r²SCAN run on fluorite-type cobalt disilicide (No. 225), +3% biaxial strain parallel to (001), zero out-of-plane strain finished: density of states within about 0.2 eV of the Fermi level = 0.350 states/eV per atom, mean Fermi velocity = 7.451 10⁵ m/s
EAM (force field) run on Pt3NiAl4 (R3), +1% biaxial strain in the (0001) plane finished: energy relative to the unstrained cell = 1.028 meV/atom, mean in-plane stress, positive in tension = 1.181 GPa
r²SCAN run on rock-salt germanium monosulfide finished: density = 4.445 g/cm³, mean distance to the nearest neighbour = 2.694 Å, lattice constant a = 5.388 Å, mean distance from the S site to its 6 nearest neighbours = 2.694 Å; vs experiment: GeS (amorphous): density 3.31 g/cm³
HSEsol run on Heusler TiFe2Sn (Fm-3m), +3.38% shear strain between [001] and [110] finished: calculated band gap = 1.39 eV
GGA-PBEsol run on Ga2PAs (P-4m2), on the lattice of Al2PAs finished: hole mass (harmonic mean over directions) = 0.135 m_e, shear modulus (Hill average) = 47.45 GPa, Young's modulus (Hill average) = 116.7 GPa, elastic constant C11 = 143.7 GPa, elastic constant C12 = 22.91 GPa
MACE-MPA-0 (machine-learned potential) run on ordered Rb₁.₅K₁.₅AgO (No. 47) finished: lowest optical phonon at the zone centre (negative if imaginary) = 32.09 cm⁻¹
revPBE+SOC run on Ga4PAs2Sb (P3m1) finished: calculated band gap = 0.00 eV
GGA-PBEsol run on CoPt (No. 221), keeping the CoFe lattice finished: net magnetic moment = 0.69 μB/atom; vs experiment: unstrained CoPt (L1_0, P4/mmm): saturation moment per atom 0.95 μB (sample only partially ordered, neutron diffraction)
PBE+D3(BJ) run on VSnSSe₃ (No. 6), keeping the VPtSSe₃ lattice finished: density of states within about 0.2 eV of the Fermi level = 0.550 states/eV per atom, spin polarisation near the Fermi level = 57.88 %, largest spin moment on one atom = 1.087 μB
r2SCAN+rVV10 run on WTiS₃Se (No. 156), at a pressure of 1.5 GPa finished: density of states within about 0.2 eV of the Fermi level = 0.260 states/eV per atom
PW91 run on Ga₃ScO₆ (No. 146), keeping the Ga₃AlO₆ lattice finished: hole mass (harmonic mean over directions) = 2.116 m_e
LDA run on ordered IrGe₀.₂₅Si₀.₇₅ (No. 146) (remark: doubtful) finished: density of states within about 0.2 eV of the Fermi level = 0.098 states/eV per atom
GGA-PBEsol run on ordered Hg₀.₅Zn₀.₅Se₀.₅Te₀.₅ (No. 160), -3% biaxial strain parallel to (101̄0), zero out-of-plane strain finished: mean distance to the nearest neighbour = 2.535 Å, shortest distance from Se to its first shell of neighbours = 2.493 Å, longest distance from Se to its first shell of neighbours = 2.580 Å
GGA-PBE run on ordered Na₀.₅Li₀.₅AsF₆ (No. 166), at a pressure of 4.5 GPa finished: lattice constant a = 5.313 Å, lattice constant c = 27.15 Å, density = 3.061 g/cm³, mean distance to the nearest neighbour = 1.793 Å, shortest distance from F to its first shell of neighbours = 1.754 Å, longest distance from F to its first shell of neighbours = 1.757 Å
GGA-PBE run on Na2Zn (I4/mcm) finished: density of states within about 0.2 eV of the Fermi level = 0.432 states/eV per atom, shear modulus (Hill average) = 7.30 GPa, Young's modulus (Hill average) = 18.62 GPa, elastic constant C11 = 21.40 GPa, elastic constant C12 = 14.58 GPa, elastic constant C13 = 7.19 GPa
r²SCAN run on La₂NiSiSe₆ (No. 123) finished: calculated band gap = 0.00 eV
GGA-PBE run on NaSnP (No. 186), (101̄0)-plane biaxial strain: +2% (remark: doubtful) finished: mean electronic relative permittivity = 10.57, long-wavelength refractive index (mean over directions) = 3.251
GGA-PBEsol run on Cu₂PbO₂ (No. 15) finished: volume = 14.5 Å³/atom; vs experiment: volume 15.08 Å³/atom (diffraction)
HSE06@PBE run on ordered Si₀.₅Ge₀.₅ (No. 8) finished: calculated band gap = 1.09 eV; vs experiment: Si0.5Ge0.5 (alloy, amorphous): optical gap 1.45 eV (film, hydrogenated a-Si,Ge:H, about 50 at.% Ge, glow discharge, Tauc plot)
HSE run on Sr₃HfTi₂O₉ (No. 164), (0001)-plane biaxial strain: +1.5% finished: calculated band gap = 3.63 eV
GGA-PBE run on wurtzite ZnO (P63mc) (remark: without LO-TO splitting) finished: highest zone-center phonon frequency = 509 cm-1; vs experiment: highest zone-centre phonon 552 cm⁻¹ (the silent B1 mode, at 10 K, by inelastic neutron scattering, on a single crystal)
LDA run on AgIn (No. 123), (110)-plane biaxial strain: +1% finished: volume = 19.4 Å³/atom
GGA-PBEsol run on Ga (Cmce), -1.2% biaxial strain in the (001) plane finished: density of states within about 0.2 eV of the Fermi level = 0.199 states/eV per atom, energy relative to the unstrained cell = 2.062 meV/atom, mean in-plane stress, positive in tension = -1.481 GPa
CHGNet 0.3.0 (machine-learned potential) run on L12 NbRu₃ (No. 221), (001)-plane biaxial strain: -1.6% finished: volume = 15.0 Å³/atom
GGA-PBE run on MgSiO₃ (magnesium metasilicate) (No. 12) finished: calculated smallest direct gap = 4.760 eV; vs experiment: MgSiO3 (enstatite, Pbca): band gap 8.8 eV (300 K, normal-incidence specular reflectance)
GGA-PBEsol run on VC (vanadium carbide) (No. 225), keeping the TaC lattice finished: elastic constant C44 = 144.2 GPa, largest spin moment on one atom = 0.001 μB, Poisson's ratio (Hill average) = 0.124, longitudinal speed of sound in a polycrystal = 7.287 km/s, transverse speed of sound in a polycrystal = 4.772 km/s, elastic Debye temperature = 701.3 K; vs experiment: unstrained VC (Fm-3m): Poisson's ratio 0.22 (298 K)
GGA-PBEsol run on LiFeS₂O₈ (No. 12), at a pressure of 4 GPa finished: longest distance from S to its first shell of neighbours = 1.501 Å, change in volume = -10.15 %
GGA-PBE run on VNbC₂ (No. 187), (0001)-plane biaxial strain: -2% finished: density of states within about 0.2 eV of the Fermi level = 0.586 states/eV per atom, mean Fermi velocity = 3.524 10⁵ m/s, energy relative to the unstrained cell = 12.18 meV/atom, mean in-plane stress, positive in tension = -9.835 GPa
GGA-PBEsol run on MnCoNi₂ (No. 47), -2.4% biaxial strain parallel to (001), zero out-of-plane strain (remark: not the ground state) finished: density of states within about 0.2 eV of the Fermi level = 1.433 states/eV per atom, mean Fermi velocity = 1.826 10⁵ m/s, spin polarisation near the Fermi level = 6.07 %, largest spin moment on one atom = 2.169 μB, energy relative to the unstrained cell = 20.52 meV/atom, mean in-plane stress, positive in tension = -12.60 GPa
r²SCAN run on Al4NPAs2 (R3m), at 9 GPa finished: change in volume = -7.937 %
mBJ run on Cd3ZnS2Se2 (P3m1) finished: mean electron effective mass = 0.22 m_e
GFN1-xTB (tight binding) run on GeSi4C5 (I-4m2), -1.2% uniaxial strain along [110] finished: volume = 11.4 Å³/atom